Compound, Symmetry, Case, measured, Method, Remark, Result
AlSn, "P63/mmc, No. 194", at the lattice parameters of GaSn, -, DFT-PBE, -, average nearest-neighbor distance 2.949 Å; avg. NN distance at the Al site (8 neighbors) 2.954 Å
aluminium nitride (AlN), "Fm-3m, No. 225", -, "a = 4.045 Å (rock-salt (B1), X-ray powder diffraction); AlN (P63mc): density = 3.3 g/cm³ (ceramic, AlN > 97%)", DFT-PBEsol, -, lattice parameter along the a axis 4.045 Å; calculated density 4.114 g/cm³; average nearest-neighbor distance 2.022 Å
YLuCl6, -, "sheet, +1.5% biaxial strain in its plane", -, DFT-PBE, -, ΔE vs. the undeformed cell 0.993 meV/atom; average in-plane stress (tensile positive) 0.392 N/m
Sb2Sr2CaCu2O8, "I4/mmm, No. 139", -, -, MACE-MPA-0 (machine-learned potential), doubtful: it includes the strain energy of another functional's geometry, ΔH_f -1.77 eV/atom
Ti4Hf4CN7, "Amm2, No. 38", at 5 gigapascals, -, PBE+rVV10L, -, DOS within ~0.4 eV of E_F 0.327 states/eV per atom
zinc(II) sulfide (ZnS), "P3m1, No. 156", sheared by +4.5% between the [1-100] and [11-20] axes, -, Stillinger-Weber (force field), -, ΔE vs. the undeformed cell 3.013 meV/atom; shear component of the stress tensor 1.171 GPa
SnPbSSe, R3m, -, -, MACE-MPA-0 (machine-learned potential), -, cell volume per atom 27.6 Å^3/atom
SnCdSe2, -, "sheet, +3% uniaxial strain along a shortest lattice vector, other dimensions held", -, DFT-PBEsol, -, electron effective mass m* 0.32 m_0
Ga2B3P5, "Imm2, No. 44", -2.4% uniaxial deformation along [001], -, DFT-PBEsol, doubtful, hole eff. mass (directional harmonic avg.) 0.274 m_0
GaAl5As6, "Pmm2, No. 25", -1% uniaxial deformation along [010], -, PBE0@PBE, -, computed bandgap 2.70 eV
Be3MnCoZn3, P-4m2, -, -, DFT (LDA), -, ΔH_f -0.02 eV/atom
gamma′-Fe4C, "Pm-3m, No. 221", nonmagnetic calculation, -, DFT (LDA), -, DOS within ~0.4 eV of E_F 2.083 states/eV per atom
simple cubic Bi, Pm-3m, -, "Bi (R-3m): volume = 35.07 Å³/atom (78 K, diffraction)", r2SCAN+D4, -, cell volume per atom 34.0 Å^3/atom
Zr3GeO8, "C2/m, No. 12", -, -, DFT-PBE, -, ΔH_f -2.91 eV/atom
WCo2Cu, "P3m1, No. 156", -, -, MACE-MPA-0 (machine-learned potential), without LO-TO splitting, ω_max(Γ) 234 cm⁻¹
Ni2MnIn, Fm-3m, -, saturation moment per atom = 1.11 μB (L2_1), DFT-PBEsol, -, magnetization M 1.06 μB per atom
Al4P3As, "Amm2, No. 38", -, -, DFT (LDA), -, hole eff. mass (directional harmonic avg.) 0.301 m_0; isotropic shear modulus μ (Hill approximation) 45.41 GPa; E_Hill 115.8 GPa; Poisson's ratio (Voigt–Reuss–Hill average) 0.275; empirically estimated Vickers hardness 6.856 GPa
Y4O3S3, "P2/m, No. 10", -, -, DFT-PBEsol, -, ΔH_f -2.68 eV/atom
GaAlAsSb, P3m1, -0.5% uniaxial strain along [1-100], -, DFT-PBE, -, lattice parameter along the a axis 4.215 Å; c-axis lattice parameter 20.74 Å; calculated density 4.562 g/cm³; average nearest-neighbor distance 2.554 Å; min. Al–1NN distance 2.491 Å; largest Al–ligand distance in the first coordination shell 2.690 Å
Zn2LaTaN4, "I-4m2, No. 119", at 6 gigapascals, -, TPSS, -, DOS within ~0.2 eV of E_F 0.019 states/eV per atom
TiNbB4, "P6/mmm, No. 191", -, -, DFT (r2SCAN), -, C33 466.3 GPa; C44 255.1 GPa; Poisson's ratio (Voigt–Reuss–Hill average) 0.155; longitudinal sound velocity v_l (polycrystalline) 10.31 km/s; polycrystalline transverse sound velocity 6.590 km/s; Θ_D (elastic) 1042 K
W2MoS3Se3, -, "2D slab, +1% equibiaxial in-plane strain", -, GLLB-SC, -, electron effective mass m* 0.37 m_0
Cu2ZnO4, "I41/amd, No. 141", "(100) biaxial strain, ε_∥ = -1.5%, ε_⊥ = 0", -, DFT-PBEsol, -, average nearest-neighbor distance 1.849 Å; min. Cu–1NN distance 1.831 Å; largest Cu–ligand distance in the first coordination shell 1.834 Å
MgCd2Hg3Se6, "P3m1, No. 156", +2% uniaxial deformation along [1-100], -, DFT-PBEsol, -, cell volume per atom 28.4 Å^3/atom
Cs4Rb2Cr2O7, "P21/c, No. 14", -, -, PBE+U, -, ΔH_f -1.88 eV/atom
orthorhombic barium titanium oxide, -, under biaxial strain of +1.2% in the (001) plane, BaTiO3 (P4mm): band gap = 3.3 eV (n-type), DFT (LDA), -, computed bandgap 2.05 eV
C5Si7, "Cm, No. 8", -, -, GFN1-xTB (tight binding), without LO-TO splitting, ω_max(Γ) 1458 cm⁻¹
InGaPAs, "P3m1, No. 156", under biaxial strain of +1% in the (11-20) plane, -, DFT-PBEsol, -, lattice parameter along the a axis 4.092 Å; c-axis lattice parameter 6.771 Å; calculated density 4.952 g/cm³; average nearest-neighbor distance 2.441 Å; min. As–1NN distance 2.487 Å; largest As–ligand distance in the first coordination shell 2.654 Å
AuBiSe2, "P3m1, No. 156", -, -, DFT-PBE, -, DOS within ~0.2 eV of E_F 0.256 states/eV per atom; mean Fermi velocity ⟨v_F⟩ 4.391 10⁵ m/s
magnesium tin nitride (MgSnN2), "P3m1, No. 156", -, -, DFT-PBE, -, ΔH_f -0.23 eV/atom
Si5GeN8, Pm, "+1.5% biaxial strain in the (001) plane, other dimensions held", -, DFT-PBE, -, hole eff. mass (directional harmonic avg.) 1.103 m_0; ΔE vs. the undeformed cell 7.765 meV/atom; average in-plane stress (σ_xx + σ_yy)/2 (tensile > 0) 7.517 GPa
InAl2As2P, "P3m1, No. 156", -, -, TPSS, doubtful: it includes the strain energy of another functional's geometry, ΔH_f -0.39 eV/atom